Computed values

Experiment gives unstrained BiO4V (monoclinic scheelite (clinobisvanite), C2/c) a highest zone-centre phonon of 826 cm⁻¹ (powder, Raman spectroscopy). vdW-DF-cx predicts that orthorhombic BiO4V [Cmmm] (on the lattice of BiNbO4) (remark: without LO-TO splitting) has a highest phonon wavenumber at q = 0 (without LO–TO splitting) of 630 cm^-1.
DFT (LDA) predicts that WMoN2Br2 [P-6m2] (on the lattice of WMoN2Cl2) has a DOS near EF (about ±0.2 eV) of 0.606 states/eV per atom.
PET-MAD-S 1.6 (machine-learned potential) gives orthorhombic In2Sb2Se3Te3 [Imm2] (-1% uniaxial strain along [001]) an E_strain of 0.323 meV atom⁻¹ and a uniaxial stress (tension positive) of -0.375 GPa.
DFT-PBE predicts that rhombohedral C5VZr4 [R-3m] (+1.5% biaxial strain in the (0001) plane) has a DOS near EF (about ±0.2 eV) of 0.322 states/eV per atom.
GLLB-SC gives a 2D sheet of InSbSe2Te a me* of 0.27 m_e.
When CuMnO2 (C2/m) is measured, the volume is 11.38 Å³/atom (diffraction). WC gives crednerite CuMnO2 (remark: not the ground state) an average volume per atom of 11.3 Å³/atom.
r2SCAN+D3(BJ) gives Cd3Se2Te [P-3m1] a DOS near EF (about ±0.2 eV) of 0.167 states/eV per atom.
PET-MAD-S 1.6 (machine-learned potential) predicts that cubic AgO3W [Pm-3m] has a bulk modulus K of 243 GPa.
DFT (r2SCAN) predicts that Ga5InP6 [P3m1] has an average volume per atom of 21.1 Å³/atom.
PBE+D3(BJ)+U predicts that 2H delafossite AlCuO2 has a calculated band gap of 2.31 eV.
DFT (r2SCAN) predicts that Pt2Pd3Ge2Sn3 [P3m1] (at 4 GPa) has a cell parameter a of 4.042 Å, a length of lattice vector c of 13.70 Å, a density of 10.37 g/cm^3, a ⟨dNN⟩ of 2.589 Å, a minimum first-shell coordination distance d_min of Pd of 2.488 Å and a largest Pd–ligand distance in the first coordination shell of 2.858 Å.
DFT (r2SCAN) gives monoclinic AlN5Sc3Y [Cm] a calculated min. direct gap of 1.629 eV.
Experiment gives InSb (F-43m) a volume of 33.85 Å³/atom (diffraction). DFT-PBEsol gives rock-salt InSb an average volume per atom of 27.5 Å³/atom.
When Ni0.75Pd0.25 (alloy, Fm-3m) is measured, the saturation moment per atom is 0.59 μB. DFT-PBE predicts that PdNi3 [Pmmm] has a total magnetic moment per atom of 0.57 μ_B/atom.
PET-MAD-S 1.6+D3(BJ) (machine-learned potential) gives trigonal AlCu2GaO4 [P-3m1] (-1% uniaxial strain along [0001]) an E_strain of 1.710 meV atom⁻¹ and a uniaxial stress (tension positive) of -5.279 GPa.
DFT-PBE predicts that triclinic B2Cd2O5 [P-1] (+1.5% biaxial strain in the (010) plane, other dimensions held) has an E_strain of 3.617 meV atom⁻¹ and a half-trace of the in-plane stress tensor (compression negative) of 3.240 GPa.